DFT-r2SCAN predicts that Sc-site Ti (Ti_Sc) (site 2 of 5) in YSc5InN7 (space group R3m) (1/15 substitution) has a theoretical max. energy gap near E_F of 0.545 eV and a theoretical E_LUMO − E_HOMO of 0.000 eV.
PBEsol+D3(BJ) gives ordered Ge0.2Si0.8O2 (space group F222) a theoretical max. energy gap near E_F of 5.668 eV and a theoretical E_LUMO − E_HOMO of 5.668 eV.
DD-RSH-CAM gives Sr-site La (La_Sr) in Sr3MoO6 (space group R-3) (1/12 substitution) (remark: doubtful) a theoretical max. energy gap near E_F of 3.231 eV.
DFT-HSE06 predicts that Cs3CdBr5 (space group I4/mcm) has a theoretical max. energy gap near E_F of 4.324 eV and a theoretical E_LUMO − E_HOMO of 4.324 eV.
GW (G₀W₀@LDA) predicts that Mg-site Pb (Pb_Mg) in Mg2C3 (space group C2/m) (12.5% Pb doping) has a theoretical max. energy gap near E_F of 1.817 eV and a theoretical E_LUMO − E_HOMO of 1.817 eV.
When Sb2Te3 (R-3m) is measured, the band gap is 0.3 eV (rhombohedral). DFT-HSE06 gives tellurantimony (Sb2Te3) a theoretical max. energy gap near E_F of 0.528 eV and a theoretical E_LUMO − E_HOMO of 0.528 eV.
r2SCAN0 gives a neutral F-site vacancy (V_F) (site 1 of 4) in InNH5OF4 (space group P-1) (24-atom simulation cell) a theoretical max. energy gap near E_F of 3.882 eV, a theoretical E_LUMO − E_HOMO of 2.296 eV, a net spin magnetic moment per cell of 0.996 μ_B and a largest local magnetic moment (spin contribution) of 0.399 μ_B.
DFT-PBEsol gives N-site O (O_N) (site 1 of 6) in ordered In0.625Al0.375N (space group Pm) (1/16 substitution) a theoretical max. energy gap near E_F of 0.738 eV and a theoretical E_LUMO − E_HOMO of 0.000 eV.
DD-PBE0 gives CsNaSe (space group P4/nmm) a theoretical max. energy gap near E_F of 3.776 eV and a theoretical E_LUMO − E_HOMO of 3.776 eV.
DFT-HSE06 gives a neutral S-site vacancy (V_S) (site 2 of 2) in ordered CdS0.4Se0.6 (space group Cm) (30-atom simulation cell) a theoretical max. energy gap near E_F of 1.684 eV and a theoretical E_LUMO − E_HOMO of 1.684 eV.
DFT-HSE06 gives a neutral Se-on-Te antisite (site 4 of 4) in Hg3Zn2SeTe4 (space group Imm2) (30-atom cell) a theoretical max. energy gap near E_F of 0.485 eV and a theoretical E_LUMO − E_HOMO of 0.485 eV.
LDA+SOC predicts that SrY2Te4 (space group Cmcm) has a theoretical max. energy gap near E_F of 0.202 eV and a theoretical E_LUMO − E_HOMO of 0.202 eV.
DFT-HSE06 predicts that Li-site Mg (Mg_Li) in LiNbO2 (space group P63/mmc) (1/8 substitution) has a theoretical max. energy gap near E_F of 2.339 eV and a theoretical E_LUMO − E_HOMO of 0.000 eV.
DFT-r2SCAN predicts that In3Ga3P5As (space group Pm) has a theoretical max. energy gap near E_F of 0.835 eV and a theoretical E_LUMO − E_HOMO of 0.835 eV.
HSE12 gives Ba-site Ta (Ta_Ba) in BaNiO3 (space group P63mc) (1/6 substitution) a theoretical max. energy gap near E_F of 3.727 eV, a theoretical E_LUMO − E_HOMO of 3.727 eV, a net spin magnetic moment per cell of 3 μ_B and a largest local magnetic moment (spin contribution) of 0.966 μ_B.
When undoped SrTiO3 (Pm-3m) is measured, the band gap is 3.31 eV (powder, diffuse reflectance). B3LYP gives a neutral Ti-site vacancy (V_Ti) in SrTiO3 (space group R-3c) (40-atom simulation cell) a theoretical max. energy gap near E_F of 1.707 eV, a theoretical E_LUMO − E_HOMO of 0.000 eV and a largest local magnetic moment (spin contribution) of 0.476 μ_B.
DFT-HSE06 predicts that Si-site C (C_Si) in wurtz-stannite MgCu2SiSe4 (1/4 substitution) has a theoretical max. energy gap near E_F of 1.926 eV and a theoretical E_LUMO − E_HOMO of 1.926 eV.
DFT-PBEsol gives Ge substituting for Cu in delafossite LaCuO2 (space group R-3m) (1 in 8) (remark: doubtful) a theoretical max. energy gap near E_F of 0.778 eV.
DFT-HSE06 gives Ba6SSe3Te2 (space group C2/m) a theoretical max. energy gap near E_F of 2.493 eV and a theoretical E_LUMO − E_HOMO of 2.493 eV.
DFT-HSE06 gives a neutral K-site vacancy (V_K) (site 2 of 2) in K2ScTlBr6 (space group R3) (30-atom simulation cell) a theoretical max. energy gap near E_F of 3.236 eV, a theoretical E_LUMO − E_HOMO of 0.671 eV, a net spin magnetic moment per cell of 1 μ_B and a largest local magnetic moment (spin contribution) of 0.257 μ_B.
PBE0-1/3 gives Cd-site Zn (Zn_Cd) in CdGeN2 (space group I-42d) (1/10 substitution) a theoretical max. energy gap near E_F of 3.552 eV and a theoretical E_LUMO − E_HOMO of 3.552 eV.
Experiment gives AlSb (F-43m) a band gap of 1.6 eV. HSE12s gives B3 AlSb a theoretical max. energy gap near E_F of 1.762 eV and a theoretical E_LUMO − E_HOMO of 1.762 eV.
When Si0.5Ge0.5 (alloy, amorphous) is measured, the optical gap is 1.45 eV (film, hydrogenated a-Si,Ge:H, about 50 at.% Ge, glow discharge, Tauc plot). DFT-HSE06 predicts that SiGe (space group P21/m) has a theoretical max. energy gap near E_F of 1.117 eV and a theoretical E_LUMO − E_HOMO of 1.117 eV.
DFT-HSE06 gives Ga2AlP3 (space group P-4m2) a theoretical max. energy gap near E_F of 2.297 eV and a theoretical E_LUMO − E_HOMO of 2.297 eV.
DD-r2SCANH predicts that B5N2PAs2 (space group Cm) has a theoretical max. energy gap near E_F of 1.520 eV and a theoretical E_LUMO − E_HOMO of 1.520 eV.
As measured, undoped BiSeI (Pnma) has an optical gap of 1.28 eV (optical absorption). HSE06+D3(BJ) predicts that I-site Br (Br_I) in BiSeI (space group P21/m) (1/8 substitution) has a theoretical max. energy gap near E_F of 1.893 eV and a theoretical E_LUMO − E_HOMO of 1.893 eV.
B3PW91 predicts that Cs3GeF7 (space group P4/mbm) has a theoretical max. energy gap near E_F of 7.136 eV and a theoretical E_LUMO − E_HOMO of 7.136 eV.
CAM-B3LYP predicts that ordered Ga0.5Al0.5P0.875As0.125 (space group R3m) has a theoretical max. energy gap near E_F of 4.485 eV and a theoretical E_LUMO − E_HOMO of 4.485 eV.
HISS predicts that S substituting for O (4-fold site) in orthorhombic LaInO3 (space group Pnma) (1 in 24) has a theoretical max. energy gap near E_F of 4.762 eV and a theoretical E_LUMO − E_HOMO of 4.762 eV.
r2SCAN+rVV10 gives a neutral Sr vacancy (site 1 of 3) in BaSr3Zr4O12 (space group Pm) (40-atom cell) a theoretical max. energy gap near E_F of 4.020 eV and a theoretical E_LUMO − E_HOMO of 0.000 eV.
GW (G₀W₀@r2SCAN) gives Te substituting for Al in MgAl2O4 (space group I41/amd) (1 in 8) a theoretical max. energy gap near E_F of 2.592 eV and a theoretical E_LUMO − E_HOMO of 2.592 eV.
DFT-HSE06 predicts that Ge substituting for Cu in Cu2HgSiS4 (space group Pmn21) (1 in 8) has a theoretical max. energy gap near E_F of 1.342 eV and a theoretical E_LUMO − E_HOMO of 0.000 eV.